DFT results

## AgAl2CuSe8Zn4 [Cm]
DFT (r2SCAN) results
hole eff. mass (directional harmonic avg.): 0.450 m_0
mixing energy relative to AgZn2AlSe4 and CuZn2AlSe4 in the Pm structure: 3.730 meV/atom

## GeO4Si [Cm]
DFT (r2SCAN) results
lattice parameter a: 9.830 Å
length of lattice vector b: 10.35 Å
lattice parameter c: 5.088 Å
β angle of the conventional unit cell: 120.6 degrees

## Sn3Yb5 [I4/mcm], C_i (q = 0), Sn-rich environment, 32 atoms per supercell
PET-OMat-S (machine-learned potential) results
remark: doubtful: it relaxed to a cell whose proportions differ from the given one's by over 8%
E_f: -0.24 eV

## MgCd4Te5 [R3m], (11-20) surface, 6.9 Å film
HISS results
IP: 6.07 eV

## AgIn3Ir2Y3 [P-62m]
optB88-vdW results
remark: doubtful
density of states within about 0.2 eV of the Fermi energy: 0.612 states/eV per atom

## CoSSe [P213], (001) surface, 5.6 Å thick layer
PBEsol+DMFT results
max. long-lived d moment (PM state): 1.069 μ_B
largest instantaneous d-shell moment m_inst: 1.519 μ_B

## Ga2I6Sn [R3], two-dimensional structure, 4-layer slab
rVV10 results
remark: doubtful
conduction-band effective mass: 0.30 m_0

## Cu2SnS3 [Fdd2]
DFT (r2SCAN) results
formation energy: -0.44 eV atom⁻¹
expt.: Cu2SnS3 (Cc): formation enthalpy = -264 kJ/mol (from its formation enthalpy from sulphides)

## CoMn2O6 [C2/m]
hybrid DFT (HSE06) results
remark: not the ground state
computed Eg: 2.54 eV

## Cu7Rh [Fm-3m], Cu_Rh (q = 0), 32 atoms/cell
DFT (r2SCAN) results
mean outward NN displacement Δr around the defect: -0.023 Å
largest atomic shift in the host crystal: 0.023 Å

## MoSe6TaW [Cm], two-dimensional structure, 1L
DFT (r2SCAN) results
remark: doubtful: it includes the strain energy of another functional's geometry
formation energy: -0.73 eV atom⁻¹

## Bi2Br3LaO6Sn3 [Cm]
DFT (PBEsol) results
formation energy: -1.67 eV atom⁻¹

## GeI3Tl [Pnma], V_Tl (q = 0), relative to the pure elements, supercell of 40 atoms
GAM results
remark: doubtful: it includes the strain energy of another functional's geometry
E_f: 1.59 eV

## AuGa2InLa, (100)-cut slab, ~9 Å thick ({100} of the parent tetragonal lattice), outermost Ga replaced by Sn
MS-B86bl results
work function φ: 3.92 eV

## Heusler MgNi2In [Fm-3m], Pb substituting for Mg, 1 in 8
MS1 results
remark: doubtful: it includes the strain energy of another functional's geometry
substitution energy E_sub: 1.32 eV

## MgTiZr2 [P4/mmm]
SOGGA results
density of states within about 0.4 eV of the Fermi energy: 0.951 states/eV per atom

## LaPdCuSn2 [P21/m], (010) surface, 13.4 Å film
r2SCAN+SOC results
density of states within about 0.2 eV of the Fermi energy: 0.527 states/eV per atom

## PtTe2 [P63mc], two-dimensional structure, 1L
r2SCAN+rVV10 results
electron affinity χ: 4.13 eV

## ZrTiSi4 [P-1], (010) surface, 15.1 Å film
WC results
remark: doubtful: it includes the strain energy of another functional's geometry
surface energy: 1.87 J/m^2

## Al5P4Sb [Cm]
hybrid DFT (HSE06) results
computed largest energy gap near the Fermi level: 1.252 eV
computed energy of the lowest unoccupied state relative to the highest occupied state: 1.252 eV

## Ga3LaRh [I4mm], Ga_Rh (q = 0), 25 atoms/cell
DFT (r2SCAN) results
density of states within about 0.4 eV of the Fermi energy: 0.466 states/eV per atom

## HgSe2Sn [R3m], two-dimensional structure, 2-layer slab
rev-vdW-DF2 results
remark: doubtful
IP: 4.58 eV

## Ba2SrReO6 [I4/m]
MACE-MPA-0 (machine-learned potential) results
volume: 16.3 Å^3/atom

## Ta4NbMo5 [P4/mmm], (101) surface, 9.4 Å film
r2SCAN+SOC results
density of states within about 0.2 eV of the Fermi energy: 0.814 states/eV per atom